monoclinic ordered Ge0.75Sn0.25O2 [C2/m]
functional: SCAN
theoretical band gap: 1.88 eV

beta-GaS
functional: HSE
theoretical minimum direct band gap: 2.647 eV
measured: smallest direct gap 2.8 eV (298 K, approximate one-photon absorption edge)

BPS4 [I222]
functional: rev-vdW-DF2
mean atomic volume: 21.3 A^3/atom
measured: volume 22.15 Å³/atom (diffraction)

zinc blende GaAs [F-43m]
functional: GFN1-xTB (tight binding)
compression modulus: 56 GPa
measured: bulk modulus 75.4 GPa (298 K, adiabatic)

D023 HfAl3, +1% isotropic strain within the (110) plane
functional: r²SCAN
lattice strain Δd/d0 of the (110) planes: -0.329 %

WMoS4, sheet, +0.75% biaxial strain in its plane
functional: GGA-PBEsol
mean nearest-neighbour (NN) spacing: 2.399 Å
thickness excluding van der Waals radii: 3.111 Å
shortest S–neighbor distance in the first coordination shell: 2.396 Å
maximum first-shell S–neighbour separation r_max: 2.404 Å

tetragonal Sm3YFe8P8 [P4/mmm]
functional: GGA-PBE
mean atomic volume: 14.3 A^3/atom

InAl3O6 [R-3], R-3 order with 50% unlike pairs
functional: DFT-LDA
electron effective mass m*: 0.35 m_e

SnGeTi4O12 [C2]
functional: SevenNet-0 (machine-learned potential)
remark: without LO-TO splitting
highest Γ-point phonon frequency: 939 1/cm

hexagonal PbMgSSe [P63mc]
functional: rev-vdW-DF2
electron effective mass m*: 0.38 m_e

La2NiAl8 [P4/mmm]
functional: MACE-MPA-0 (machine-learned potential)
formation energy: -0.36 eV atom⁻¹

monoclinic ordered Hf0.5Zr0.5Se2 [P21/m], -1% strain applied along the [100] axis
functional: GGA-PBE
hole eff. mass (directional harmonic avg.): 0.296 m_e
strain energy Es: 0.583 meV/atom
uniaxial stress (tension positive): -0.733 GPa